Calculated properties

LiI (lithium iodide) (space group P6_3mc, No. 186) was studied in r2SCAN+rVV10, where its Li-projected mean phonon frequency equals 278 cm-1 and its I-projected mean phonon frequency equals 59 cm-1. Within r2SCAN + spin-orbit coupling, holes in Ga2S3 (digallium trisulfide) (space group I4_1md, No. 109) is found to have a thermopower S with 1e+18 carriers/cm³ at 600 K of 700 μV K⁻¹, a thermopower S with 1e+19 carriers/cm³ at 600 K of 502 μV K⁻¹, a thermopower S with 1e+20 carriers/cm³ at 600 K of 307 μV K⁻¹ and a thermopower S with 1e+21 carriers/cm³ at 600 K of 130 μV K⁻¹. Sn3Se4 (space group R-3m) was studied in r2SCAN+rVV10, where its lattice vibrational free energy at 50 K equals 19 meV/atom, its lattice vibrational free energy at 100 K equals 12 meV/atom, its lattice vibrational free energy at 200 K equals -16 meV/atom, its lattice vibrational free energy at 298 K equals -55 meV/atom, its lattice vibrational free energy at 600 K equals -221 meV/atom and its lattice vibrational free energy at 1000 K equals -502 meV/atom. NiV2O6·4H2O (space group C2/c, No. 15) was studied in r2SCAN+U (remark: without LO-TO splitting), where its highest-frequency Γ mode without LO–TO splitting equals 3631 cm-1. Within r2SCAN+U, NiMgSi2O6 (space group C2/c, No. 15) (evaluated at temperature T = 300 K) is found to have a phonon frequency at which cumulative κ_lat reaches 50% of the total of 94 cm-1 and a phonon frequency at which cumulative κ_lat reaches 90% of the total of 258 cm-1. MnCu7 (space group Fm-3m) was studied in DFT-r2SCAN, where its average linear thermal expansion coefficient at 300 K equals 15.5 ppm/K, its mean α_L (300–1000 K) equals 16.2 ppm/K, its mean linear CTE at 300 K (full QHA) equals 17.0 ppm/K, its mean Gruneisen coefficient γ(300 K) equals 2.04, its thermal pressure coefficient at 300 K equals 6.7 MPa/K and its relative volume increase due to zero-point motion equals 0.60 % of volume. GeAsP (space group C2, No. 5) (evaluated at temperature T = 300 K) was studied in r2SCAN+rVV10, where its a-axis κ_ph within one 100 nm crystallite equals 2.1 W/m-K, its lattice contribution to the thermal conductivity along b within one grain of size 100 nm equals 7.6 W/m-K and its grain-interior phonon thermal conductivity parallel to c at 100 nm grain size equals 7.2 W/m-K. Holes in Ta2Sr3O8 (space group R-3m, No. 166) was studied in HSE06 + spin-orbit coupling, where its largest ratio of power factor to scattering time at 300 K equals 26 ×10¹⁰ W/(m K² s), its largest ratio of power factor to scattering time at 600 K equals 31 ×10¹⁰ W/(m K² s) and its largest ratio of power factor to scattering time at 900 K equals 32 ×10¹⁰ W/(m K² s). ZrCu3Cs2F12 (space group R-3m, No. 166) was studied in DFT-r2SCAN (remark: has imaginary modes), where its largest imaginary phonon frequency equals -26 cm-1, its maximum phonon frequency equals 605 cm-1 and its frequency of the uppermost LO branch as q → 0 equals 602 cm-1. NiCs2P2S6 (space group P2_1/c, No. 14) was studied in r2SCAN+rVV10, where its Cs-projected mean phonon frequency equals 54 cm-1, its Ni-projected mean phonon frequency equals 145 cm-1, its P-projected mean phonon frequency equals 419 cm-1 and its S-projected mean phonon frequency equals 233 cm-1. Holes in ZnWO4 (zinc tungsten oxide) (space group P2_1/c, No. 14) was studied in r2SCAN + spin-orbit coupling (remark: The undoped crystal's own electrons and holes change the coefficient by 10 μV/K or more up to 10¹⁸ per cm³ at 900 K, and the second set's often at heavier doping and lower temperature too. Those values hang on the gap, and on giving electrons and holes the same relaxation time. r2SCAN usually makes a gap too narrow. HSE06 gives these bands a gap of 2.03 eV), where its thermopower S with 1e+18 carriers/cm³ at 300 K equals 465 μV K⁻¹, its thermopower S with 1e+19 carriers/cm³ at 300 K equals 272 μV K⁻¹, its thermopower S with 1e+20 carriers/cm³ at 300 K equals 109 μV K⁻¹ and its thermopower S with 1e+21 carriers/cm³ at 300 K equals 63 μV K⁻¹. Within r2SCAN+rVV10, Al2MgTe3Se (space group P1, No. 1) is found to have a specific isochoric heat capacity c_v at T = 298 K of 0.298 J/g·K. Within r2SCAN + spin-orbit coupling, electrons in C12H24MgO2 (space group P-1) is found to have a thermopower S with 1e+18 carriers/cm³ at 900 K of -757 μV K⁻¹, a thermopower S with 1e+19 carriers/cm³ at 900 K of -558 μV K⁻¹, a thermopower S with 1e+20 carriers/cm³ at 900 K of -360 μV K⁻¹ and a thermopower S with 1e+21 carriers/cm³ at 900 K of -160 μV K⁻¹. ZnO (space group P3m1) (at 300 K) was studied in DFT-r2SCAN, where its lattice contribution to the thermal conductivity parallel to a equals 39 W/m-K, its κ_lat (b axis) equals 39 W/m-K and its c-axis phonon thermal conductivity k_ph equals 41 W/m-K. Experimentally, ZnO (P63mc) has a thermal conductivity of 55 W/(m K) (along c, 295 K, time-domain thermoreflectance). Experimentally, ZnO (wurtzite, P63mc) has a thermal conductivity of 60 W/(m K) (in the basal plane). Cu2C5NH4SCl (space group Pc, No. 7) was studied in DFT-r2SCAN (remark: signs depend on the cell's orientation), where its piezoelectric stress constant (e11) equals 0.32 C/m², its piezoelectric stress constant (e12) equals -0.17 C/m², its piezoelectric stress constant (e13) equals 0.09 C/m², its piezoelectric stress constant (e15) equals 0.02 C/m², its piezoelectric stress constant (e24) equals 0.01 C/m² and its piezoelectric stress constant (e26) equals -0.01 C/m². Within DFT-r2SCAN, Ge(SO4)2 (germanium(IV) sulfate) (space group R3, No. 146) (remark: signs depend on the cell's orientation) is found to have a piezoelectric stress constant (e11) of 0.09 C/m², a piezoelectric stress constant (e14) of -0.33 C/m², a piezoelectric stress constant (e15) of 0.17 C/m², a piezoelectric stress constant (e22) of -0.03 C/m², a piezoelectric stress constant (e31) of 0.06 C/m² and a piezoelectric stress constant (e33) of 0.13 C/m².